DFT results

monoclinic lithium nickel dioxide (C2/m, monoclinic) was studied in r2SCAN meta-GGA, where its cell volume per atom equals 8.3 Å³/atom.

When Na2O (Fm-3m) is measured, the volume is 14.25 Å³/atom (diffraction). cubic sodium monoxide (Fm-3m, cubic) was studied in r2SCAN meta-GGA, where its cell volume per atom equals 13.8 Å³/atom.

Experimentally, Cu1 O2 Rb1 (Cmcm) has a volume of 19.50 Å³/atom (diffraction). orthorhombic Cu1 O2 Rb1 (Cmcm, orthorhombic) was studied in r2SCAN meta-GGA, where its cell volume per atom equals 19.4 Å³/atom.

In experiments on Ge1 Lu1 Ru1 (Pnma), the volume is 17.81 Å³/atom (diffraction). Within r2SCAN meta-GGA, hexagonal Ge1 Lu1 Ru1 (P-62m, hexagonal) is found to have a cell volume per atom of 17.4 Å³/atom.

Within r2SCAN meta-GGA, ScCo3GeC (P6/mmm) is found to have a cell volume per atom of 11.5 Å³/atom.

In the lab, Ge6 Mn6 Zr1 (P6/mmm) shows a volume of 14.27 Å³/atom (diffraction). Within r2SCAN meta-GGA, hexagonal Ge6 Mn6 Zr1 (P6/mmm, hexagonal) is found to have a cell volume per atom of 14.1 Å³/atom.

Within r2SCAN meta-GGA, Li2NiGe2 (I41/amd) is found to have a cell volume per atom of 14.2 Å³/atom.

Within r2SCAN meta-GGA, Rb2KSbF6 (Fm-3m) is found to have a cell volume per atom of 20.6 Å³/atom.